According to HSE06 hybrid DFT, Cs1 Ga1 Se2 (C2/c) has a calculated largest E$_{g}$ near the Fermi energy of 3.469 eV and a calculated HOMO-LUMO gap of 3.469 eV.

In experiments on undoped SiO2 (amorphous, fused silica), the band gap is 9.0 eV (298 K). According to r2SCAN meta-GGA, a neutral missing O atom (site 1 of 3) in keatite (SiO$_{2}$) (P4$_{3}$2$_{1}$2) (supercell of 36 atoms) has a calculated largest E$_{g}$ near the Fermi energy of 5.987 eV and a calculated HOMO-LUMO gap of 5.987 eV.

According to HSE06 hybrid DFT, Al1 As5 In6 P2 (Cm) has a calculated largest E$_{g}$ near the Fermi energy of 0.819 eV and a calculated HOMO-LUMO gap of 0.819 eV.

At the HSE06 hybrid DFT level, a Sn dopant on an As site in ordered GaP$_{0.5}$As$_{0.25}$Sb$_{0.25}$ (P222$_{1}$) (site fraction 1/4) (remark: doubtful) shows a calculated largest E$_{g}$ near the Fermi energy of 0.600 eV, a net spin magnetic moment per cell of 0.000 Bohr magnetons and a maximum local spin moment of 0.000 Bohr magnetons.

At the AM05 level, a Ru dopant on an Al site in 2H-CuAlO$_{2}$ (P6$_{3}$/mmc) (5.56% Ru doping) shows a calculated largest E$_{g}$ near the Fermi energy of 1.293 eV and a calculated HOMO-LUMO gap of 0.000 eV.

At the LC-ωPBE level, Ca substituting for Mg in MgCN2 (R-3m) (1 in 16) shows a calculated largest E$_{g}$ near the Fermi energy of 10.50 eV and a calculated HOMO-LUMO gap of 10.50 eV.

According to DFT (PBEsol), a F dopant on an O site (next to 2 Cr, 1 Sc and 1 Zn) in Cr1 O4 Sc1 Zn1 (Imma) (site fraction 1/16) has a calculated largest E$_{g}$ near the Fermi energy of 1.031 eV and a calculated HOMO-LUMO gap of 0.000 eV.

Experimentally, undoped CdGa2O4 (Fd-3m) has a band gap of 3.5 eV (powder, diffuse reflectance). At the HSE06 hybrid DFT level, N substituting for O (site 1 of 3) in CdGa2O4 (Ama2) (1 in 24) shows a calculated largest E$_{g}$ near the Fermi energy of 2.244 eV, a calculated HOMO-LUMO gap of 2.244 eV, a net spin magnetic moment per cell of 1 Bohr magnetons and a maximum local spin moment of 0.636 Bohr magnetons.

As measured, Li2O (Fm-3m) has a band gap of 8.0 eV (single crystal). According to evGW@r²SCAN, α-Li$_{2}$O has a calculated largest E$_{g}$ near the Fermi energy of 8.439 eV and a calculated HOMO-LUMO gap of 8.439 eV.

At the HSE06 hybrid DFT level, a P dopant on a Ge site (site 3 of 5) in Ge5 Si8 Sn1 (Imm2) (site fraction 1/10) (remark: doubtful: the k-mesh, or the interpolation on it, may be too coarse) shows a calculated largest E$_{g}$ near the Fermi energy of 0.685 eV.

At the r2SCAN meta-GGA level, neutral Mg on the Hf site in Hf1 Mg1 O6 Y2 (R3) (supercell of 40 atoms) shows a calculated largest E$_{g}$ near the Fermi energy of 5.113 eV and a calculated HOMO-LUMO gap of 0.000 eV.

At the BLYP level, Al4 B1 Ga3 N8 (Cm) shows a calculated largest E$_{g}$ near the Fermi energy of 3.159 eV and a calculated HOMO-LUMO gap of 3.159 eV.